First-principles data

rev-vdW-DF2 run on Cu2V2Se3S3 [Pm], -1.5% uniaxial strain along [001] finished: D(E) averaged from about 0.2 eV below to about 0.2 eV above EF = 0.578 states/eV per atom, total energy per atom referenced to zero strain = 1.283 meV per atom, uniaxial stress (+ tensile, − compressive) = -1.540 GPa
PET-OMat-S (machine-learned potential) run on NaLiWO4 (sodium lithium tungsten oxide) [I-4, #82] finished: polycrystalline shear modulus in the Voigt-Reuss-Hill approximation = 9.52 GPa, Young's modulus E in the Hill approximation = 25.64 GPa, elastic stiffness coefficient c11 = 37.49 GPa, elastic stiffness coefficient c12 = 21.09 GPa, elastic stiffness coefficient c13 = 24.90 GPa, elastic stiffness coefficient c33 = 34.35 GPa
HSE06 run on scheelite-type strontium tungstate, uniaxially strained by +3% along [110] finished: calculated band gap = 6.03 eV
PBEsol+DMFT run on Nb-Mo-W compound Nb12MoW3 [I4/mmm, #139], biaxial ε∥ = +0.5%, (001) plane finished: max. long-lived d moment (PM state) = 0.137 μ_B, largest equal-time local magnetic moment of any d shell = 1.767 μ_B, quasiparticle mass enhancement = 1.090
SCAN run on alpha-TeVO4 [P2_1/c, #14] finished: maximum atom-resolved spin moment = 1.031 μ_B
evGW0@r²SCAN run on MgZn4SSe4 [I-4m2, #119], constrained to the CdZn4SSe4 lattice finished: calculated band gap = 2.91 eV
AM05+SOC run on MnHg3Se4 [P-43m], +0.5% biaxial strain in the (111) plane finished: magnetic moment per atom = 0.62 Bohr magnetons per atom
SevenNet-0 (machine-learned potential) run on Pt4Co4Ge (platinum cobalt germanide) [I4/mmm, #139] (remark: without LO-TO splitting) finished: highest Γ-point phonon frequency = 192 cm-1
HSE06 run on Ba3GeTe4 [P4/mmm, #123] finished: V/N = 40.0 Å^3/atom
HSE06+D3(BJ) run on LuIBr [P21/m] finished: calculated band gap = 0.00 eV
HSE06 run on K3WO4F [P-43m] finished: formation energy per atom = -2.32 eV/atom
MACE-MPA-0+D3(BJ) (machine-learned potential) run on Ga8P7As [Fmm2] finished: formation energy per atom = -0.40 eV/atom
HSEsol run on HfIr7 [Fm-3m] finished: V/N = 14.3 Å^3/atom
GAM run on Ga3B3As4Sb2 [P3m1, #156], biaxial ε∥ = -2.4%, (0001) plane finished: total energy per atom referenced to zero strain = 11.19 meV per atom, mean in-plane stress σ∥ (positive = tensile) = -3.459 GPa
MACE-MPA-0 (machine-learned potential) run on CaFeCl5 (calcium iron chloride) [C2/c, #15] (remark: not the ground state) finished: lowest ω_opt(Γ) (< 0 if imaginary) = -61.29 cm-1
PET-OMAD-S (machine-learned potential) run on Sn2Si6C7Ge [R3m, #160] finished: V/N = 12.7 Å^3/atom
DSH+SOC run on Hg7O3Cl2 [Pbcm, #57], biaxial ε∥ = +1%, (001) plane finished: calculated band gap = 2.17 eV
MACE-MPA-0 (machine-learned potential) run on Ta-Co-Ir compound TaCoIr [Pmmm, #47] finished: formation energy per atom = -0.41 eV/atom
r2SCAN run on B2Al4N3As3 [Cm, #8] finished: D(E) averaged from about 0.4 eV below to about 0.4 eV above EF = 0.169 states/eV per atom
r2SCAN run on TiB [Pnma] finished: bulk modulus B0 = 216 GPa
r2SCAN run on BaRuN3 (barium ruthenium nitride) [Pmc2_1, #26] finished: D_calc = 5.093 g/cm³, nearest-neighbor distance averaged over all atoms = 1.772 Å, lattice parameter a = 4.042 Å, unit cell dimension b = 7.485 Å, c-axis length = 6.045 Å, average distance from the Ru site to its 3 nearest neighbors = 1.851 Å
r2SCAN run on Cu2ZnSnS3Se [Cc, #9], (001) in-plane biaxial strain of +3%, no out-of-plane cell relaxation finished: nearest-neighbor distance averaged over all atoms = 2.362 Å, min. Se–1NN distance = 2.486 Å, longest Se bond length in the first coordination shell = 2.594 Å
LDA run on Mn-Ni-Ga compound MnNi3Ga2 [P-3m1, #164], magnetic configuration: parallel finished: V/N = 11.4 Å^3/atom
GW (G0W0 from PBE) run on scheelite-type rubidium perrhenate, biaxial ε∥ = +2%, (100) plane finished: calculated Eg (direct) = 7.253 eV
r2SCAN run on IrCuO4 (iridium copper oxide) [Cmmm, #65] finished: longitudinal sound speed in the polycrystalline material = 5.934 km/s, S-wave velocity of the polycrystalline material = 2.914 km/s, Debye temperature ΘD from the average sound velocity = 448.7 K
N12-SX run on C6H8B2O4 [P-1, #2], (010) in-plane biaxial strain of +2.4%, no out-of-plane cell relaxation (remark: doubtful) finished: hole conductivity effective mass (directional harmonic mean) = 1.764 m_e
HSE06+D3(BJ) run on C2H4N2S2 [P2_1/c, #14], at p = 1 GPa (remark: without LO-TO splitting) finished: highest Γ-point phonon frequency = 3264 cm-1
HSE06+D3 run on C24H20Si [P-421c] finished: V/N = 9.7 Å^3/atom [measured: volume 10.29 Å³/atom (293 K, diffraction)]
SevenNet-l3i5 (machine-learned potential) run on Ir-Pt-Ag-Al compound IrPtAg2Al4 [P4mm, #99] finished: bulk modulus B0 = 115 GPa
HSE06 run on Zn2SnPbW2O12 [P-3, #147] finished: calculated Eg (direct) = 2.917 eV
PBEsol run on NaMgSb (sodium magnesium antimonide) [P4/nmm, #129], uniaxially strained by -2% along [110] finished: lattice parameter a = 4.587 Å, c-axis length = 7.649 Å, D_calc = 3.490 g/cm³, nearest-neighbor distance averaged over all atoms = 2.979 Å, min. Na–1NN distance = 3.168 Å, longest Na bond length in the first coordination shell = 3.950 Å [measured: unstrained NaMgSb (P4/nmm): a = 4.653, c = 7.64 Å (diffraction)]
LDA run on Bi3NbO7 [C2221] finished: me* = 0.58 m_e